Compound  Symmetry  System  Method  Bulk modulus B [GPa]  experimental value
Au3Ta  Pmmn, orthorhombic  constrained to the ZrAu3 lattice  SevenNet-0 (machine-learned potential)  118  -
In4Al2NAs5  P3m1  -  r2SCAN  68  -
ordered Cd0.2Hg0.8Se0.2Te0.8  Imm2, orthorhombic  -  PET-OMAD-S (machine-learned potential)  42  -
Fe3Al5  P4/mmm  -  PBEsol  163  -
fluorite-type palladium dihydride  -  -  r2SCAN  163  -
MnRuLaSi2  C2, monoclinic  -  MACE-MPA-0 (machine-learned potential)  102  -
AlB2-type vanadium diboride  -  -  r2SCAN  296  bulk modulus = 322 GPa
ordered SrAgP0.5Sb0.5  P-6m2, hexagonal  -  MACE-MPA-0 (machine-learned potential)  48  -
FeSn2 (iron distannide)  Fddd, orthorhombic  -  PET-OMat-S (machine-learned potential)  82  -
Ni3Zr2  Cmce, orthorhombic  -  r2SCAN  162  -
Pd3MnHf4  P4/mmm, tetragonal  -  r2SCAN  164  -
SnMg7  P-6m2, hexagonal  -  r2SCAN  43  -
In5RhHf  P4/mmm, tetragonal  -  PET-OMat-S (machine-learned potential)  80  -
ZnAu  P21/m, monoclinic  -  PBEsol  142  ZnAu (Pm-3m): bulk modulus = 138.4 GPa (single crystal, from measured elastic constants)
Sc2SbTe  R-3m, rhombohedral  -  PBEsol  70  -
Bi2Ga2Ca  P63/mmc, hexagonal  -  r2SCAN  42  -
CdPb4Se2Te3  R3m, rhombohedral  -  MACE-MPA-0 (machine-learned potential)  41  -
211 MAX phase AlHf2C  -  -  HSE06  144  -
Fe5PtZnNi3  P4mm  -  PET-OMat-S (machine-learned potential)  152  -
fcc nickel  -  -  r2SCAN  215  bulk modulus = 177 GPa (polycrystal, 293 K, soft)
In2Pd  I4/mcm, tetragonal  -  PBEsol  93  -
Cu2Ru3  R-3m, rhombohedral  -  PBEsol  250  -
CoFeVGe  P4mm, tetragonal  -  r2SCAN  153  -
ordered In0.5Ga0.5Sb0.75As0.25  Pm, monoclinic  -  PET-MAD-S 1.6 (machine-learned potential)  48  -